Task: estimate the PET-MAD-S 1.6 (machine-learned potential) result for Ga2PAs (C2, no. 5).
Answer: volume 21.5 Å³/atom

Q: What does rev-vdW-DF2 give for Ge2BiSb3Te8 (Pm, no. 6) (biaxial ε_∥ = -0.75%, (001) plane)?
A: The volume is 31.4 Å³/atom.

Q: What does PET-OMat-S (machine-learned potential) give for NaGaSe2 (I4/mcm)?
A: The volume is 24.0 Å³/atom.

Q: What does rev-vdW-DF2 give for FeZnTe2 (P-4m2, no. 115) (biaxial ε_∥ = +3.6%, (001) plane)?
A: The volume is 25.8 Å³/atom.

Q: What does PBEsol give for AuGaSe2 (P4/nmm, no. 129)?
A: The density of states within about 0.2 eV of the Fermi level is 0.264 states/eV per atom.

Experiment gives unstrained MnSi (cubic B20, P213) an ordered moment of 0.4 μB (for Mn, 0 K).
Q: What does r2SCAN give for B20 MnSi (P213, no. 198) (+0.8% axial strain in the [111] direction) (remark: doubtful: the run may have ended in a false, metastable or unconverged electronic or spin state)?
A: The density of states within about 0.2 eV of the Fermi level is 0.494 states/eV per atom, the spin polarisation near the Fermi level is 5.79 % and the largest spin moment on one atom is 2.117 μB.

Q: What does MS2 give for WPtS2Se2 (P-3m1, no. 164) (remark: doubtful)?
A: The density of states within about 0.2 eV of the Fermi level is 0.175 states/eV per atom.

Q: What does HSE06@PBE give for a two-dimensional structure of GeSe (ε_biax = +1.5% in plane)?
A: The electron affinity is 3.34 eV.

Task: estimate the PBE+D3(BJ) result for InGa7Se7S (P3m1, no. 156).
Answer: formation energy -0.55 eV/atom

Q: What does r2SCAN give for TiAu2 (I4/mmm, no. 139) (remark: without LO-TO splitting)?
A: The highest zone-center phonon frequency is 222 cm-1.

Q: What does PBE+D4 give for CdZn3SO3 (Pm, no. 6) ((001)-plane biaxial strain: +1.5%, cell clamped out of plane)?
A: The computed smallest direct gap is 0.300 eV.

Q: What does MACE-MPA-0 (machine-learned potential) give for TiWO5 (Amm2, no. 38)?
A: The lowest optical phonon at the zone centre (negative if imaginary) is -364.1 cm⁻¹.